{"compound": "trigonal CaMgPd2Ge2", "space_group": "P-3m1, trigonal", "method": "PBEsol", "resistivity at 300 K [μΩ cm]": 25}
{"compound": "cubic Cs2NaAlF6", "space_group": "Fm-3m, cubic", "system": "+2% biaxial strain in the (001) plane, other dimensions held", "method": "HSE06+BSE", "binding energy of the lowest direct exciton [eV]": 1.383, "refractive index at 589 nm with excitons": 1.542}
{"compound": "LaScO3", "space_group": "R-3", "system": "on the lattice of LaLuO3", "experiment": "LaScO3 (Pnma): refractive index 2.11 (film, ellipsometry at 400 nm)", "method": "r2SCAN", "lowest optical phonon at the zone centre (negative if imaginary) [cm⁻¹]": 107.7, "mean electronic relative permittivity": 4.344, "long-wavelength refractive index (mean over directions)": 2.084, "birefringence (extraordinary less ordinary index)": -0.061}
{"compound": "WCuAl4", "space_group": "I4/mmm", "method": "PET-MAD-S 1.6 (machine-learned potential)", "remark": "without LO-TO splitting", "top optical phonon [cm⁻¹]": 378}
{"compound": "trigonal ordered BaAl0.5In1.5O4", "space_group": "P3, trigonal", "method": "TASK", "mean electron mass [electron masses]": 0.43}
{"compound": "LiScNiGe", "space_group": "F-43m", "method": "RPA@r²SCAN", "remark": "doubtful: it includes the strain energy of another functional's geometry", "energy of formation [eV per atom]": -0.6}
{"compound": "tetragonal Ba4Ge3O10", "space_group": "I4/mmm, tetragonal", "system": "+0.75% uniaxial strain along [110]", "method": "rigid-ion Morse (force field)", "energy relative to the unstrained cell [meV/atom]": 0.508, "uniaxial stress, positive in tension [GPa]": 1.631}
{"compound": "tetragonal B7N5P2", "space_group": "I-4m2, tetragonal", "method": "r2SCAN", "volume [Å³ per atom]": 7}
{"compound": "tetragonal Ti2Pt", "space_group": "I4/mmm, tetragonal", "method": "r2SCAN", "remark": "without LO-TO splitting", "top optical phonon [cm⁻¹]": 331}
{"compound": "Cu2In", "space_group": "Cmcm", "system": "+1% biaxial strain in the (001) plane", "method": "PBEsol", "lowest optical phonon at the zone centre (negative if imaginary) [cm⁻¹]": 76.67}
{"compound": "monoclinic ZnAsS3", "space_group": "C2/m, monoclinic", "system": "on the lattice of ZnPS3", "method": "HSE06+D3(BJ)", "lowest optical phonon at the zone centre (negative if imaginary) [cm⁻¹]": 58.17}
{"compound": "SrY2O4", "space_group": "Fd-3m", "experiment": "SrY2O4 (Pnma): shear modulus 64 GPa (polycrystal, 99% dense, ultrasonic pulse-echo); SrY2O4 (orthorhombic, Pnma): Young's modulus 162 GPa", "method": "PBEsol", "hole mass (harmonic mean over directions) [m_e]": 1.478, "shear modulus (Hill average) [GPa]": 41.10, "Young's modulus (Hill average) [GPa]": 110.3, "elastic constant C11 [GPa]": 150.6, "elastic constant C12 [GPa]": 99.56, "elastic constant C44 [GPa]": 56.54}